Calculated properties

[LDA] TiO2 (P63/mmc): calculated smallest direct gap = 3.176 eV; vs experiment: TiO2 (anatase, I41/amd): smallest direct gap = 3.5 eV
[r2SCAN] hexagonal BaGe₃O₄ (P-62c), +0.8% isotropic strain within the (10-10) plane: calculated smallest direct gap = 2.562 eV
[GW (G0W0@HSE06)] orthorhombic NaAgO₂ (Cmcm): calculated smallest direct gap = 3.371 eV
[r2SCAN] monoclinic Sc₄Ta₃NbO₁₆ (C2): calculated smallest direct gap = 3.903 eV
[SCAN] rhombohedral NaLaIn₂I₆ (R3), ε_[0001] = -4.5%, uniaxial: calculated smallest direct gap = 3.121 eV
[r2SCAN] tetragonal SnGe₂SiSe₈ (P-4), +0.5% isotropic strain within the (100) plane: calculated smallest direct gap = 2.039 eV
[evGW@r²SCAN] orthorhombic MgCdHfO₄ (Imma): calculated smallest direct gap = 4.954 eV
[evGW@r²SCAN] RbLiPbF6 (P312): calculated smallest direct gap = 8.866 eV
[r²SCAN+rVV10] monoclinic Ge₂H₁₂B₂N₂ (P2₁/c), external pressure of 4 GPa: calculated smallest direct gap = 3.761 eV
[HSE06] Ti4Co3IrAs4 (P-43m): calculated smallest direct gap = 1.373 eV, median energy of the optical transitions = 4.438 eV
[GW (G0W0@PBEsol)] triclinic C₂₆H₈Br₂F₁₄N₂O₄ (P-1): calculated smallest direct gap = 3.521 eV
[HSE06] monoclinic Mg₂Sn₃ZnO₆ (Pm): calculated smallest direct gap = 2.153 eV, median energy of the optical transitions = 6.032 eV
[DD-RSH-CAM] cubic LaAlF₆ (Fm-3m), ε_[110] = +1%, uniaxial: calculated smallest direct gap = 14.09 eV
[HSE06] orthorhombic Cu₂SnTe₃ (Imm2), +1.5% biaxial (010) strain at constant perpendicular cell length (remark: doubtful): calculated smallest direct gap = 0.244 eV
[HSE06] orthorhombic CaMn₂O₅ (Pmmn): calculated smallest direct gap = 1.892 eV, largest spin moment on one atom = 2.826 μB
[r²SCAN50] triclinic Be₂SnGePAs₃ (P1): calculated smallest direct gap = 3.572 eV
[HSE06] tetragonal Zn₅SeTe₄ (I-4): calculated smallest direct gap = 2.138 eV, median energy of the optical transitions = 5.535 eV
[HSE06+D3] C22Br14 (C2/m): calculated smallest direct gap = 2.916 eV
[QSGW] monoclinic ScNbO₄ (C2/c): calculated smallest direct gap = 6.190 eV; vs experiment: ScNbO4 (monoclinic wolframite-type, P2/c): band gap = 4.8 eV (powder, UV-vis diffuse reflectance)
[HSE06] monoclinic Zn₂Si₂P₃Sb (C2): calculated smallest direct gap = 1.549 eV, hole mass (harmonic mean over directions) = 0.248 m_e
[r2SCAN] tetragonal CdSnZn₂Te₄ (I-4): calculated smallest direct gap = 1.522 eV
[rev-vdW-DF2] monoclinic ZrSe₃ (P2₁/m), ε_[001] = +0.8%, uniaxial (remark: doubtful: the gap is so narrow that the bands may be crossed or inverted): calculated smallest direct gap = 0.466 eV
[HSE06] trigonal Ge₂MgSSe₂ (P-3m1): calculated smallest direct gap = 0.861 eV
[HISS+SOC] tetragonal CdHg₃Te₄ (I-42m), +2% isotropic strain within the (100) plane: calculated smallest direct gap = 0.242 eV, energy relative to the unstrained cell = 4.673 meV/atom, mean in-plane stress, positive in tension = 0.999 GPa
[SCAN0] In3AsS3 (Cm): calculated smallest direct gap = 2.108 eV
[HSE06] Sr2ZrSnO6 (Fm-3m): calculated smallest direct gap = 5.882 eV
[HSE06] orthorhombic YBiO₂Se (Cmcm), +2.4% biaxial (100) strain at constant perpendicular cell length: calculated smallest direct gap = 2.570 eV, hole mass (harmonic mean over directions) = 0.569 m_e, energy relative to the unstrained cell = 11.90 meV/atom, mean in-plane stress, positive in tension = 4.227 GPa
[vdW-DF2] monoclinic HfZrMo₄O₁₆ (C2), +1% isotropic strain within the (001) plane: calculated smallest direct gap = 3.024 eV
[HSE06+D3] C7H5Sb (Pc): calculated smallest direct gap = 2.842 eV
[HSE06+D3(BJ)] orthorhombic S₈O (Pca2₁), external pressure of 6 GPa: calculated smallest direct gap = 2.941 eV
[HSE06] tetragonal Bi₂O₂Se (I4/mmm), ε_[100] = -2.4%, uniaxial: calculated smallest direct gap = 2.108 eV, hole mass (harmonic mean over directions) = 0.447 m_e, energy relative to the unstrained cell = 4.663 meV/atom, uniaxial stress, positive in tension = -3.254 GPa; vs experiment: unstrained Bi2O2Se (I4/mmm): hole mass = 0.3 m_e (single crystal, transverse, ARPES)
[EV93] orthorhombic CdHg₃MgSe₅ (Imm2): calculated smallest direct gap = 0.457 eV